Crystal & Symmetry & Case & Method & Remark & Highest-frequency Γ mode without LO–TO splitting [cm^-1] & experiment \\
\hline
Rb$_{2}$LiRhBr$_{6}$ & P$\bar{3}$m1 & - & SevenNet-0+D3(BJ) (machine-learned potential) & without LO-TO splitting & 227 & - \\
LaAgOSe & P4/nmm & +2% uniaxial deformation along [001], cell otherwise fixed & r²SCAN & without LO-TO splitting & 435 & - \\
ZrPd$_{3}$Si$_{2}$ & P6/mmm & - & r²SCAN & without LO-TO splitting & 402 & - \\
rock-salt indium phosphide & - & (110) biaxial strain, ε = +1% & PBEsol & without LO-TO splitting & 174 & unstrained InP (zinc blende (B3), F-43m): highest zone-centre phonon 306.9 cm⁻¹ (confocal micro-Raman) \\
AlB$_{3}$SbAs$_{3}$ & Pm & - & HSE06 & without LO-TO splitting & 673 & - \\
Cd$_{3}$HgZn$_{2}$Te$_{6}$ & P3m1 & - & Stillinger-Weber (force field) & without LO-TO splitting & 263 & - \\
CaMgAsCl & R-3m & - & PBEsol+D3(BJ) & doubtful: it relaxed to a cell whose proportions differ from the given one's by over 8%; without LO-TO splitting & 299 & - \\
KHI$_{2}$ & I4/mcm & - & r²SCAN & without LO-TO splitting & 753 & - \\
germanium telluride & P6$_{3}$/mmc & - & PBEsol & without LO-TO splitting & 174 & GeTe (rhombohedral, R3m): highest zone-centre phonon 123 cm⁻¹ (A1 mode, Raman) \\
Zn$_{2}$Ge$_{2}$P$_{2}$SbAs & P1 & (001) in-plane biaxial strain of +2.4%, no out-of-plane cell relaxation & HSE06 & without LO-TO splitting & 354 & - \\
InAlB$_{2}$Sb$_{4}$ & Pmm2 & - & PET-OMat-S (machine-learned potential) & without LO-TO splitting & 486 & - \\
TaTiC$_{2}$ & Pmmn & - & PBEsol & without LO-TO splitting & 666 & - \\
Au$_{2}$CdSiTe$_{4}$ & I$\bar{4}$2m & - & PBEsol & without LO-TO splitting & 328 & - \\
rock-salt ZnO & Fm-3m & +1% uniaxial strain along [001], other dimensions held & r²SCAN & without LO-TO splitting & 242 & unstrained ZnO (P63mc): highest zone-centre phonon 551.7 cm⁻¹ (single crystal, 10 K, inelastic neutron scattering) \\
FrBiN2 & Fd-3m, No. 227 & constrained to the FrNbN2 lattice & PET-MAD-S 1.6 (machine-learned potential) & without LO-TO splitting & 1132 & - \\
Ga$_{3}$GeCN$_{3}$ & Pm & P = 4.5 GPa & PBEsol & without LO-TO splitting & 757 & - \\
RbBeAs & P$\bar{6}$m2 & - & HSE06 & without LO-TO splitting & 538 & - \\
Sb2SnSe5 & P1 & -1.6% biaxial strain in the (001) plane & r²SCAN+D3(BJ) & without LO-TO splitting & 250 & - \\
Nb$_{5}$Ag & Cmmm & ε_[100] = +3%, uniaxial & r²SCAN & without LO-TO splitting & 231 & - \\
Al$_{2}$TeS & R3m & - & PBEsol & without LO-TO splitting & 332 & - \\
cubic calcium metasilicate perovskite & Pm$\bar{3}$m & (110) in-plane biaxial strain of +4.5%, no out-of-plane cell relaxation & PBEsol & without LO-TO splitting & 645 & - \\
CaPdF$_{6}$ & Fm$\bar{3}$m & (111) biaxial strain, ε = +3% & r²SCAN & without LO-TO splitting & 623 & - \\
NbLuS4 & C2/c & - & PBEsol & without LO-TO splitting & 431 & - \\
delafossite silver aluminate & R$\bar{3}$m & (10$\bar{1}$0) biaxial strain, ε = +1.6% & PBEsol & without LO-TO splitting & 662 & unstrained AgAlO2 (3-layer polytype, R-3m): highest zone-centre phonon 711 cm⁻¹ (powder, Raman) \\
BaPt$_{2}$Ni & R$\bar{3}$m & - & HSE06 & without LO-TO splitting & 193 & - \\
Zn2SeTe & I-42d & - & Stillinger-Weber (force field) & without LO-TO splitting & 318 & - \\
ScRh2NiB & P4/mmm & +3% biaxial strain in the (110) plane & HSE06 & without LO-TO splitting & 550 & - \\
aluminum monoxycarbide & I$\bar{4}$2d & - & r²SCAN & without LO-TO splitting & 827 & - \\
Ga$_{2}$In$_{4}$N$_{3}$As$_{3}$ & Pmm2 & - & r²SCAN & without LO-TO splitting & 484 & - \\
Al$_{3}$P$_{2}$As & P$\bar{4}$m2 & - & r²SCAN & without LO-TO splitting & 473 & - \\
Rb3BAs2 & C2/c & +5.4% shear strain between [001] and [010] & r²SCAN & without LO-TO splitting & 992 & - \\
LaHf$_{2}$Ni & P4/mmm & - & PET-OMat-S (machine-learned potential) & without LO-TO splitting & 124 & - \\